- AlFeLa2O6 (I4/m, no. 87), (100) slab, 8.1 Å thick layer: r²SCAN (remark: not the ground state; doubtful: the result may have an error that comes from the set-up or the analysis) maximum local spin moment 3.999 μB
- O4ScTa (P2/m, no. 10), 2D sheet, 3L: r2SCAN+D3(BJ) cleavage energy 0.34 J/m^2
- TiTaN (P3m1), Zr substituting for Ti, 25% Zr: r²SCAN N(E) within ~0.4 eV of EF 0.306 states/eV per atom
- As5B2Ga2In (R3m, no. 160): r²SCAN lattice parameter a 3.824 Å, c 47.75 Å
- Cd4SeTe4Zn (Cm, no. 8), V_Te^{0} (site 3 of 4), 30-atom simulation cell, with respect to the elemental phases: r²SCAN (remark: doubtful: it includes the strain energy of another functional's geometry) E_form 2.66 eV
- GaP, Co_Ga, 1 out of 27: r²SCAN substitutional energy 1.61 eV
- Ag2AuIn (P4/mmm, no. 123): r²SCAN N(E) within ~0.4 eV of EF 0.309 states/eV per atom
- Pd3Ni3Ge2Si (P-62m), (10-10) surface, 10.7 Å film: r²SCAN ⟨dNN⟩ 2.358 Å, film thickness measured between the outermost atomic centers 9.223 Å, closest atom–atom distance 2.283 Å
- Al2As6Ga3In (Pm, no. 6), V_Al^{0} (site 1 of 2), 48-atom simulation cell, with respect to the elemental phases: PET-OMAD-S (machine-learned potential) E_form 3.26 eV
- Ir3VY2 (R-3m, no. 166), W_V, 1 out of 4: r²SCAN N(E) within ~0.4 eV of EF 0.542 states/eV per atom
- Te8Ti5 (C2/m, no. 12), V_Te^{0} (site 1 of 3), 26-atom supercell: HSE N(E) within ~0.4 eV of EF 0.435 states/eV per atom
- Sc6CN2 (C2/m): r²SCAN lattice parameter a 14.28 Å, unit cell dimension b 3.257 Å, c 6.569 Å, crystal density 3.470 g/cm^3, ⟨dNN⟩ 2.233 Å, conventional unit-cell parameter β 104.1 degrees
- CrPPd (P-62m, no. 189), (10-10) slab, 21.9 Å thick layer: HSE calculated band gap 0.00 eV
- Fe2Ge2Y (I4/mmm, no. 139), (100) slab, 5.9 Å thick layer: HSE calculated band gap 0.00 eV [experimental value: bulk Fe2Ge2Y (ThCr2Si2 type, I4/mmm): band gap = 0 eV (a metal, no gap)]
- Ca2CdPt2, slab model of the (010) surface, ~9 Å thick, outermost Pt replaced by Au: r²SCAN E_vac − EF 3.89 eV
- Ag3F7Pt (Cm, no. 8), Pt_Ag^{0} (8-fold site), 33-atom supercell: GGA-PBEsol net spin magnetization integrated over the cell 0.967 μB, maximum local spin moment 0.359 μB
- MgRh4Sr (F-43m, no. 216): r²SCAN N(E) within ~0.4 eV of EF 1.002 states/eV per atom
- Nb2Ti3C5 (R-3m), neutral C vacancy (site 1 of 3), 40-atom cell, from the pure elements: r2SCAN+SOC (remark: doubtful: it includes the strain energy of another functional's geometry) E_form 0.96 eV
- CaIrSr2 (Pnma, no. 62), (010) slab, 14.5 Å thick layer: optB88-vdW (remark: doubtful: the k-mesh, or the interpolation on it, may be too coarse) E_vac − EF 2.43 eV
- CaHg2 (P6/mmm, no. 191), (11-20) slab, 7.3 Å thick layer: r2SCAN+D3(BJ)-ATM+SOC (remark: doubtful) N(E) within ~0.2 eV of EF 0.788 states/eV per atom
- Zr6AuSn (Pm-3), Sb substituting for Sn, 1 in 4: r2SCAN+SOC substitutional energy -0.32 eV
- AlCNZr3 (P-3m1, no. 164), Hf_Zr (next to 3 C), 1 out of 18: r²SCAN lattice parameter a 3.288 Å, c 19.75 Å, average distance from the dopant site to its 3 nearest neighbors 2.215 Å, relative change in volume per atom -0.279 %
- CuO4S, V_O^{0} (2-fold site) in a sheet, 24-atom supercell: LDA (remark: doubtful) ionization energy 7.23 eV
- L12 TiPt3 (Pm-3m), (311) surface, 5.9 Å film: GGA-PBEsol E_vac − EF 4.89 eV [experimental value: TiPt3 (Pm-3m): work function = 5.02 eV (single crystal, (111) face, ultraviolet photoelectron spectroscopy)]